Computed values

formula; space group; system; theory; atomic volume [Å³ per atom]; measured
BaCaAu2Zn2; P-3m1; -; DFT-PBEsol; 23.7; -
KClF2; R-3m; -; DFT (LDA); 21.0; -
Zr2PdAs3; P-4m2, No. 115; -; DFT-HSE06; 18.7; -
InGa2AlSb4; Amm2; -3% biaxial strain in the (100) plane; MS-B86bl; 29.8; -
Ta3Pd2; I4/mmm, No. 139; biaxially strained by +2% in the (001) plane; DFT-HSE06; 17.0; -
RbGaH4; F-43m, No. 216; -; DFT-r2SCAN; 17.9; -
Hg5AuCu2; I4/mmm, No. 139; -; r²SCAN+SOC; 18.6; -
wurtzite InAs; P63mc; -; MACE-MPA-0 (machine-learned potential); 29.7; InAs (F-43m): volume 27.79 Å³/atom (diffraction)
PdAuIn2; Fm-3m, No. 225; -; DFT-r2SCAN; 18.7; -
Na2ZnSnS4; I-42m, No. 121; -; DFT-PBEsol; 24.5; -
cadmium tin nitride; R-3m, No. 166; -; DFT (LDA); 12.5; -
lanthanum disilicate; C2/m, No. 12; -; PBEsol+U; 14.6; La2Si2O7 (P-1): volume 13.17 Å³/atom (diffraction)
Na2AuCoO4; Cm; +0.75% biaxial strain in the (100) plane; r²SCAN+rVV10; 13.6; -
GaAlB2N4; R3m, No. 160; biaxially strained by +1% in the (0001) plane; mBEEF; 8.5; -
TiRhAg2; I4/mmm, No. 139; at p = 1.5 GPa; DFT-PBEsol; 15.1; -
GeSi4; I-4m2, No. 119; -; DFT-r2SCAN; 20.6; -